Simulation summary

Crystal  Symmetry  System  Functional  Remark  Result  observed
TaMoS$_{2}$Te$_{2}$  P3m1  Cl$_{S}$ defect (site 2 of 4), 1 in 12  rVV10  -  density of states within about 0.4 eV of the Fermi energy 0.643 states/eV per atom; DOS spin polarization near E$_{F}$ 0.25 %; largest local spin magnetic moment μ$_{spin}$ 0.214 Bohr magnetons  -
CaRuRhAs$_{2}$(100) surface  I-4m2  8.2 Å film  r2SCAN  -  surface energy 1.27 J m⁻²  -
rocksalt AmP(110) surface  -  6.0 Å film  PBEsol  -  magnetic moment 3.03 μ_B/atom  -
Pd6SnBi2  Cm  Ge substituting for Sn, 1 in 4  r2SCAN  -  cell length a 5.705 Å; cell parameter along the b axis 5.706 Å; unit-cell edge length c 10.98 Å; average distance from the dopant site to its 12 nearest neighbors 2.791 Å; change in average atomic volume -0.712 %  -
ScFeSi  P-62m  -  PBEsol  -  atomic volume 14.1 Å³ per atom  -
RuCoNiAl(100) surface  I-4m2  5.4 Å film  r2SCAN  doubtful  E$_{vac}$ − E$_{F}$ 4.56 eV  -
CaCu$_{2}$As$_{2}$(11-20) surface  P-3m1  4.0 Å film  HSE06  -  density of states within about 0.2 eV of the Fermi energy 0.434 states/eV per atom  -
Mg$_{2}$Hg$_{2}$PbGe$_{3}$As$_{8}$  C2  -  PET-OMat-S (machine-learned potential)  -  VRH shear modulus G 22.02 GPa; VRH Young's modulus 57.21 GPa; ω$_{max}$(Γ) of the simulation cell 275.1 cm⁻¹; alloy formation enthalpy from the I-4 parent compounds MgHgPb$_{2}$As$_{4}$ and MgHgGe$_{2}$As$_{4}$ 7.470 meV atom⁻¹; ν$_{H}$ 0.299; longitudinal sound velocity v$_{l}$ (polycrystalline) 3.696 km s⁻¹  -
Cd$_{2}$Pb$_{2}$P$_{3}$Sb  C2  -  PBEsol  -  density of states within about 0.4 eV of the Fermi energy 0.117 states/eV per atom  -
Pt$_{8}$CuAg  P4/m  -  optB86b-vdW  -  atomic volume 15.2 Å³ per atom  -
ZnTe(11-20) surface  P6$_{4}$22  5.0 Å film  HSE06  -  ionization energy 5.35 eV  ZnTe (F-43m): ionisation energy 5.79 eV
NdCoSi3  I4mm  -  GAM  -  density of states within about 0.4 eV of the Fermi energy 1.603 states/eV per atom; DOS spin polarization near E$_{F}$ 80.29 %; largest local spin magnetic moment μ$_{spin}$ 3.302 Bohr magnetons  -
K2LiAg3V2O8  P-4  -  HSE06  doubtful  directional harmonic mean hole mass ⟨1/m$_{h}$*⟩⁻¹ 1.720 m_0  -
cubic Ti$_{2}$C  -  Ba$_{Ti}$ defect, 3.12% Ba  OFR2  -  density of states within about 0.4 eV of the Fermi energy 0.564 states/eV per atom  -
MoPd$_{3}$(11-20) surface  R-3m  11.0 Å film  HISS  -  density of states within about 0.2 eV of the Fermi energy 0.597 states/eV per atom  -
Ba$_{2}$Ir$_{2}$SO$_{3}$  Pm  -  mBEEF  doubtful: it includes the strain energy of another functional's geometry  formation enthalpy -1.49 eV/atom  -
TiSb$_{2}$P$_{2}$  Amm2  -  r2SCAN  -  formation enthalpy -0.21 eV/atom  -
SrSiO3  Pna21  (010) surface, 16.9 Å film  PBEsol  -  conduction band minimum below the vacuum level 1.56 eV  -
PdAuSb$_{2}$(10-10) surface  P-3m1  3.7 Å film  HSE06  -  E$_{vac}$ − E$_{F}$ 5.03 eV  -
In2AlN2As  Imm2  (100) surface, 7.3 Å film  r2SCAN+SOC  -  ionization energy 5.42 eV  -
PtNiPb$_{2}$O$_{6}$  R3  neutral V$_{Pb}$ defect (site 1 of 2), 40-atom cell  r2SCAN  not the ground state  density of states within about 0.4 eV of the Fermi energy 0.270 states/eV per atom; DOS spin polarization near E$_{F}$ -12.39 %; net spin magnetisation per cell 7.335 Bohr magnetons; largest local spin magnetic moment μ$_{spin}$ 1.619 Bohr magnetons  -
Sr$_{2}$Zn$_{3}$Ga$_{4}$Si  P-4m2  -  r2SCAN+rVV10  -  density of states within about 0.4 eV of the Fermi energy 0.300 states/eV per atom  -
FrLuSe2  R-3m  -  HSE06  -  formation enthalpy -1.83 eV/atom  -
U$_{2}$Pt$_{2}$In(100) surface  P4/mbm  7.7 Å film  PBEsol+SOC  not the ground state  E$_{vac}$ − E$_{F}$ 3.51 eV  -
La$_{2}$Pt$_{4}$GeSi$_{3}$  P-4m2  neutral V$_{Si}$ defect (5-fold site), 30-atom cell  HSE06  -  density of states within about 0.4 eV of the Fermi energy 0.393 states/eV per atom  -
Au$_{3}$Cu  R-3m  -  BEEF-vdW  doubtful: it includes the strain energy of another functional's geometry  formation enthalpy 0.03 eV/atom  Au3Cu (phase not stated): formation enthalpy -16.1 kJ/mol (298 K)
BaMnIrAs$_{2}$  I-4m2  -  HSE06  not the ground state; doubtful: it includes the strain energy of another functional's geometry  formation enthalpy -0.73 eV/atom  -
AlCl3  R-3  -  r2SCAN+D3(BJ)  -  atomic volume 21.9 Å³ per atom  AlCl3 (C2/m): volume 22.09 Å³/atom (diffraction)
Ru  -  As$_{Ru}$ defect, 1 in 36  PBEsol  -  substitution energy E$_{sub}$ 0.71 eV  -
InS  Pnnm  Al$_{S}$ defect, 1 in 16  LDA  doubtful: it includes the strain energy of another functional's geometry  substitution energy E$_{sub}$ 2.01 eV  -
PdAg$_{8}$(110) surface  I4/mmm  12.1 Å film  MVS  -  E$_{vac}$ − E$_{F}$ 4.12 eV  -
HfTi$_{2}$Te$_{6}$  -  2D sheet  r2SCAN  -  cell length a 6.710 Å; thickness between the outermost atoms 3.428 Å  -